DFT results

| compound | space group | system | method | remark | result | measured |
|---|---|---|---|---|---|---|
| trigonal Ta2NbC3 | No. 164 | - | r2SCAN | - | lattice constant a 3.160 Å; lattice constant c 7.740 Å | - |
| monoclinic GeSi5 | No. 6 | Ga atom occupying a Si lattice site (site 1 of 10), x_Ga = 10% | PBEsol | - | lattice constant a 6.736 Å; lattice constant b 3.867 Å; lattice constant c 9.602 Å; mean distance from the doped site to its 4 nearest neighbours 2.429 Å; change in volume per atom 1.440 % | - |
| BaPbTi2O6 | I4mm | V substituting for Ti, 1 in 6 | PBEsol | - | lattice constant a 5.548 Å; lattice constant c 8.190 Å; mean distance from the doped site to its 5 nearest neighbours 1.903 Å; change in volume per atom -0.665 % | - |
| ferric chloride | - | Hf atom occupying a Fe lattice site in a sheet, 1/8 substitution | PBE | - | lattice constant a 6.233 Å; height between the outermost atoms 2.831 Å; mean distance from the doped site to its 6 nearest neighbours 2.461 Å; change in area per atom 1.246 % | - |
| trigonal TaNbC | No. 156 | - | PBEsol | - | lattice constant a 3.102 Å; lattice constant c 4.934 Å | - |
| cubic barium zirconate | No. 221 | - | PBE | - | lattice constant a 4.230 Å; density 6.067 g/cm³; mean distance to the nearest neighbour 2.290 Å; mean distance from Zr to its 6 nearest neighbours 2.115 Å | a = 4.193 Å (polycrystal, X-ray diffraction), density 6.26 g/cm³ (pycnometry) |
| In2GaPAs2 | Cm | - | PBEsol | - | lattice constant a 13.74 Å; lattice constant b 4.152 Å; lattice constant c 5.881 Å; density 5.250 g/cm³; mean distance to the nearest neighbour 2.457 Å; β of the conventional cell 115.2 ° | - |
| tetragonal ordered Hf0.4Zr0.6O2 | No. 139 | - | PBE | - | lattice constant a 3.606 Å; lattice constant c 25.50 Å | - |
| Fe2SSe | - | sheet | PBE | doubtful | lattice constant a 3.649 Å; mean distance to the nearest neighbour 2.207 Å; height between the outermost atoms 2.604 Å; mean distance from Se to its 4 nearest neighbours 2.317 Å | - |
| calcite-type gallium borate | No. 167 | Cd atom occupying a Ga lattice site, 1/8 substitution | PBEsol | - | lattice constant a 4.629 Å; lattice constant c 14.47 Å; mean distance from the doped site to its 6 nearest neighbours 2.205 Å; change in volume per atom 3.856 % | - |
| monoclinic SnSSe | No. 8 | Sb atom occupying a Se lattice site (site 4 of 4), 1/8 substitution | PBE+D3(BJ) | - | lattice constant a 23.89 Å; lattice constant b 3.765 Å; lattice constant c 6.617 Å; change in volume per atom -0.723 % | - |
| rhombohedral ordered Ge0.75Si0.25 | No. 160 | Al atom occupying a Ge lattice site (next to 4 Ge), 1/48 substitution | PBE | - | lattice constant a 4.013 Å; lattice constant c 19.68 Å; mean distance from the doped site to its 4 nearest neighbours 2.466 Å; change in volume per atom 0.089 % | - |
| wurtzite AlN | P63mc | - | PBEsol | - | lattice constant a 3.114 Å; lattice constant c 4.984 Å; density 3.253 g/cm³; mean distance to the nearest neighbour 1.892 Å; shortest distance between two atoms 1.892 Å | a = 3.11 Å (hP4), density 3.28 g/cm³ (substrate ceramic) |
| trigonal ordered Ta0.5Nb0.5C | No. 156 | - | PBEsol | - | lattice constant a 3.143 Å; lattice constant c 15.38 Å | - |
| hexagonal NaCuAs | No. 194 | - | PBE | - | lattice constant a 4.056 Å; lattice constant c 8.937 Å; density 4.212 g/cm³; mean distance to the nearest neighbour 2.640 Å; shortest distance between two atoms 2.341 Å | - |
| monoclinic Ge2SiC3 | No. 8 | Sb atom occupying a Ge lattice site (3-fold site), 1/12 substitution | r2SCAN | - | lattice constant a 10.50 Å; lattice constant b 3.197 Å; lattice constant c 4.693 Å; mean distance from the doped site to its 3 nearest neighbours 2.213 Å; change in volume per atom 1.878 % | - |
| orthorhombic Ni6In2BiSb | No. 25 | - | PBEsol | - | lattice constant a 4.157 Å; lattice constant b 5.126 Å; lattice constant c 7.292 Å; density 9.753 g/cm³; mean distance to the nearest neighbour 2.489 Å; mean distance from In to its 8 nearest neighbours 2.694 Å | - |
| trigonal TiMoN2 | No. 156 | P atom occupying a N lattice site (site 4 of 4), x_P = 6.25% | PBE | - | lattice constant a 2.910 Å; lattice constant c 11.21 Å; mean distance from the doped site to its 6 nearest neighbours 2.331 Å; change in volume per atom 3.266 % | - |
| tetragonal Ga2S2Te | No. 109 | - | r2SCAN | - | lattice constant a 7.133 Å; lattice constant c 10.22 Å | - |
| rhombohedral Pt3CuAl4 | No. 146 | Ag atom occupying a Cu lattice site, 1/4 substitution | PBEsol | - | lattice constant a 6.863 Å; lattice constant c 8.429 Å; mean distance from the doped site to its 7 nearest neighbours 2.662 Å; change in volume per atom 1.030 % | - |
| monoclinic zirconia | No. 12 | - | PBE | - | lattice constant a 13.33 Å; lattice constant b 4.007 Å; lattice constant c 7.101 Å; β of the conventional cell 107.1 ° | - |
| monoclinic BiPO5 | No. 9 | - | PBE | - | lattice constant a 5.214 Å; lattice constant b 17.95 Å; lattice constant c 4.548 Å | - |
| monoclinic Al3As3N8 | No. 6 | - | PBE | - | lattice constant a 7.837 Å; lattice constant b 3.078 Å; lattice constant c 7.910 Å | - |
| cubic carbon | No. 206 | - | r2SCAN | - | lattice constant a 4.473 Å | - |